DFT results

Mg2ZnS2Se in Cmc21; PBEsol; static relative permittivity 7.7
sodium silver zirconium sulfide NaAg3ZrS4 in P-43m; PBEsol; static relative permittivity 7.2
AgAlSeS in I212121; GAM; static relative permittivity 9.3
Rb2Ga2As2O in C2/m; PBEsol (remark: doubtful); static relative permittivity 13.1
Mg2Hg2SeS3 in Pm; PBEsol (remark: doubtful); static relative permittivity 12.5
YScVAsO8 in I-4m2; PBEsol; static relative permittivity 15.7
Cs2Ga2AsPO in Cm; PBEsol (remark: doubtful); static relative permittivity 12.3
magnesium zinc vanadium oxide Mg2ZnV2O8 in C2/m; r²SCAN+D3(BJ)-ATM; static relative permittivity 9.9
NaLi3H4Se4 in P2; r²SCAN; static relative permittivity 5.3
Ir4Bi3AsS4 in R3; PBEsol (remark: doubtful); static relative permittivity 28.2
Ba3HfTi2O9 in Amm2; PBEsol; static relative permittivity 42.7
Cs-Mg-Bi compound CsMgBi in P4/nmm; PBEsol (remark: doubtful); static relative permittivity 15.1
Ga6P5As in C2; PBEsol; static relative permittivity 13.1
Pb2CdSe2Te in P-3m1; PBEsol (remark: doubtful); static relative permittivity 94.1
calcium palladium oxide CaPdO3 in P6322; PBEsol; static relative permittivity 10.7
beta-zinc pyrovanadate; PBEsol; static relative permittivity 57.2; vs expt.: Zn2V2O7 (C2/c): static permittivity 9.67 (polycrystal, microwave dielectric measurement)
rubidium sodium copper arsenide RbNaCuAs in Ama2; PBEsol (remark: doubtful); static relative permittivity 17.5
Zn6SiGe2O12 in P1; r²SCAN+D3(BJ); static relative permittivity 7.6
CsRb3Sc4S8 in R3m; PBEsol; static relative permittivity 14.6
ZrSnSiGeO8 in I-4m2; PBEsol; static relative permittivity 12.2
cesium sodium copper phosphide CsNaCuP in P21/m; PBEsol (remark: doubtful); static relative permittivity 13.1
zinc tin oxide Zn6SnO8 in Fm-3m; PBEsol (remark: doubtful); static relative permittivity 21.5
FrRbK2Br3Cl in Pm; PBEsol; static relative permittivity 5.9
FrRbK2Br4 in P2/m; PBEsol; static relative permittivity 5.8
Na3LiO4 in Cm; PBEsol; static relative permittivity 6.1
FrCsTeCl6 in F-43m; PBEsol; static relative permittivity 7.3
LaGa3Al4O12 in Cm; PBEsol; static relative permittivity 14.0
Mg3LuSc2N3O3 in C2/m; PBEsol (remark: doubtful); static relative permittivity 36.9
Be2SnSiAs4 in I-4; PBEsol (remark: doubtful); static relative permittivity 13.8
SrBe2PAs in I4mm; PBEsol (remark: doubtful); static relative permittivity 28.5
Ga2AlP2Sb in Cm; PBEsol (remark: doubtful); static relative permittivity 14.0
scandium tungsten nitride ScWN3 in P21/m; PBEsol; static relative permittivity 21.3